{"formula": "TaNbAsP", "sg": "Imm2", "case": "1 + 1 superlattice", "xc": "RPBE", "volume [Å³ per atom]": 17.2}
{"formula": "hcp palladium", "xc": "GGA-PBEsol", "volume [Å³ per atom]": 14.6, "experimental value": "Pd (Fm-3m): volume = 14.75 Å³/atom (diffraction)"}
{"formula": "OsAsP", "sg": "P21212", "case": "2 + 2 superlattice", "xc": "PET-OMat-S (machine-learned potential)", "volume [Å³ per atom]": 16.2}
{"formula": "Al3Ga3P2As4", "sg": "P-4m2", "case": "1 + 1 superlattice", "xc": "GFN1-xTB (tight binding)", "volume [Å³ per atom]": 22.4}
{"formula": "NiPd", "sg": "P-3m1", "case": "2 + 2 superlattice", "xc": "PET-OMat-S (machine-learned potential)", "volume [Å³ per atom]": 13.3}
{"formula": "ordered EuSe0.5Te0.5", "sg": "P4/mmm", "xc": "PET-OMat-S (machine-learned potential)", "volume [Å³ per atom]": 32.2}
{"formula": "Mg2ZnCdHg2Te6", "sg": "Pmn21", "case": "2 + 2 superlattice", "xc": "PET-OMAD-S (machine-learned potential)", "volume [Å³ per atom]": 32.9}
{"formula": "TaAg", "sg": "P4/nmm", "xc": "PET-OMAD-S (machine-learned potential)", "volume [Å³ per atom]": 17.2}
{"formula": "ordered Mg0.5Zn0.5O", "sg": "P3m1", "xc": "SevenNet-0 (machine-learned potential)", "volume [Å³ per atom]": 12.3}
{"formula": "TaNb2C3", "sg": "Cm", "xc": "MACE-MPA-0 (machine-learned potential)", "volume [Å³ per atom]": 11.8}
{"formula": "Au3CuSn2Sb2", "sg": "P2/m", "case": "1 + 1 superlattice", "xc": "r²SCAN", "volume [Å³ per atom]": 22.4}
{"formula": "Fe2PdPtNi4", "sg": "Pmm2", "case": "1 + 1 superlattice", "xc": "EAM (force field)", "volume [Å³ per atom]": 11.9}
{"formula": "ε-dititanium nitride", "sg": "P42/mnm", "xc": "SevenNet-l3i5 (machine-learned potential)", "volume [Å³ per atom]": 12.4, "experimental value": "volume = 12.37 Å³/atom (diffraction)"}
{"formula": "CrMoN2", "sg": "P3m1", "case": "4 + 4 superlattice", "xc": "SevenNet-0 (machine-learned potential)", "volume [Å³ per atom]": 9.3}
{"formula": "ZrTiSe2S2", "sg": "P-3m1", "case": "2 + 2 superlattice", "xc": "rev-vdW-DF2", "volume [Å³ per atom]": 22.1}
{"formula": "Ti2AlC MAX phase", "sg": "P63/mmc", "xc": "LDA", "volume [Å³ per atom]": 13.2}
{"formula": "In2AlGaN4", "sg": "I-4", "case": "1 + 1 superlattice", "xc": "PET-OMat-S (machine-learned potential)", "volume [Å³ per atom]": 13.4}
{"formula": "PdPtBiSn", "sg": "P-6m2", "case": "4 + 4 superlattice", "xc": "GGA-PBE", "volume [Å³ per atom]": 22.2}
{"formula": "Ni2Cu2AlIn", "sg": "P3m1", "case": "1 + 1 superlattice", "xc": "PW91", "volume [Å³ per atom]": 14.1}
{"formula": "ZrSSe", "sg": "P3m1", "xc": "PBE+D3(BJ)", "remark": "doubtful", "volume [Å³ per atom]": 23.1}
{"formula": "BaSrZn2N2F2", "sg": "P4mm", "case": "1 + 1 superlattice", "xc": "GGA-PBE", "volume [Å³ per atom]": 15.6}
{"formula": "MnCdSn2N2P2", "sg": "P3m1", "case": "2 + 2 superlattice", "xc": "GGA-PBEsol", "volume [Å³ per atom]": 18.1}
{"formula": "Ba2ZrTiO6", "sg": "P4/mmm", "case": "2 + 2 superlattice", "xc": "rigid-ion Morse (force field)", "volume [Å³ per atom]": 13.9}
{"formula": "Ag2AlGaTe4", "sg": "P3m1", "case": "1 + 1 superlattice", "xc": "PET-MAD-S 1.6 (machine-learned potential)", "volume [Å³ per atom]": 31.3}
{"formula": "ordered RhSi0.5Ge0.5", "sg": "Pmc21", "case": "3 + 3 superlattice", "xc": "r²SCAN", "volume [Å³ per atom]": 14.4}
{"formula": "rutile SnO2", "sg": "P42/mnm", "xc": "MACE-MPA-0 (machine-learned potential)", "volume [Å³ per atom]": 12.5, "experimental value": "volume = 11.91 Å³/atom (diffraction)"}
{"formula": "MgCdPbZnTe4", "sg": "Cm", "case": "2 + 2 superlattice", "xc": "GGA-PBE", "volume [Å³ per atom]": 35.4}
{"formula": "TiNbTa2Si8", "sg": "C222", "case": "2 + 2 superlattice", "xc": "GGA-PBE", "volume [Å³ per atom]": 14.6}
{"formula": "ordered MgSe0.5S0.5", "sg": "P4/mmm", "case": "1 + 1 superlattice", "xc": "GGA-PBEsol", "volume [Å³ per atom]": 18.8}
{"formula": "Ga4P3N", "sg": "Amm2", "xc": "PET-OMAD-S (machine-learned potential)", "volume [Å³ per atom]": 17.7}
{"formula": "HfZrV2Re2", "sg": "Imm2", "case": "1 + 1 superlattice", "xc": "BLYP", "volume [Å³ per atom]": 17.4}
{"formula": "ordered Ta0.5Nb0.5N", "sg": "Imm2", "case": "3 + 3 superlattice", "xc": "GGA-PBE", "volume [Å³ per atom]": 10.9}